| Compound | Space group | System | Functional | Remark | Result | observed |
|---|---|---|---|---|---|---|
| Pt9Cu3B5 | P-62m | neutral B-on-Pt antisite (3-fold site), 34-atom cell | r2SCAN+SOC | - | density of electronic states g(E) within roughly 0.4 eV on either side of the Fermi level 0.322 states/eV per atom | - |
| BaSrMgTaO₆ | No. 216 | neutral O vacancy defect (Vac_O), 40-atom cell, from the pure elements | TM | doubtful: it includes the strain energy of another functional's geometry | formation energy E_f 0.36 eV | - |
| wurtzstannite Cu₂ZnGeS₄ | - | substitutional Se on the S site (Se_S) (site 2 of 3), 1 in 16 | PET-OMat-S (machine-learned potential) | - | substitution energy E_sub 0.30 eV | - |
| NaAgIn₂Te₄ | No. 121 | (100) surface plane, 6.4 Å film | PBEsol+D3(BJ) | - | electron affinity 3.83 eV | - |
| ordered Mg₀.₂Hg₀.₄Zn₀.₄Te | No. 160 | (112̄0) surface plane, 4.5 Å film | HSE06 | - | theoretical lowest direct bandgap 2.658 eV | - |
| Pt₅Ag | No. 123 | neutral Ag vacancy defect (Vac_Ag), 24-atom cell | r2SCAN | - | mean outward relaxation of the nearest neighbours around the defect -0.022 angstrom; largest host-atom relaxation distance 0.034 angstrom | - |
| CoNiCuAl2 | P3m1 | (11-20) surface, 7.8 Å film | r2SCAN | - | surface energy 1.76 J/m^2 | - |
| CdZn3O4 | R-3m | - | BLYP | - | theoretical largest energy gap near the Fermi level 0.532 eV; theoretical energy of the lowest unoccupied state relative to the highest occupied state 0.532 eV | CdZn3O4 (alloy, P63mc): band gap 2.46 eV (film, near-band-edge luminescence) |
| Hf₂Ru₆C | No. 225 | neutral Hf vacancy defect (Vac_Hf), 36-atom cell | PBEsol | - | density of electronic states g(E) within roughly 0.4 eV on either side of the Fermi level 1.074 states/eV per atom | - |
| PbBi2Te3Se | Pm | - | LDA | - | theoretical energy band gap 0.54 eV | - |
| La2PtN2 | I4/mmm | P substituting for N, 1 in 10 | r2SCAN | - | substitution energy E_sub 0.93 eV | - |
| LaAg₃Al₂ | No. 191 | - | HISS | - | density of electronic states g(E) within roughly 0.4 eV on either side of the Fermi level 0.436 states/eV per atom | - |
| Sr₂ZnAl₃ | No. 8 | (010) surface plane, 4.7 Å film | PBEsol | - | density of electronic states g(E) within roughly 0.2 eV on either side of the Fermi level 0.950 states/eV per atom | - |
| HgPb₂Br₄ | No. 12 | - | PET-MAD-S 1.6 (machine-learned potential) | without LO-TO splitting | maximum zone-center phonon frequency (no LO-TO splitting) 129 cm-1 | - |
| Ge₂Si₁₃As | No. 1 | middle pair | r2SCAN | doubtful | E(pair) − E(isolated defects) -0.006 eV | - |
| NiAuSn2 | Pmmn | - | SevenNet-l3i5 (machine-learned potential) | - | enthalpy of formation -0.20 eV atom⁻¹ | - |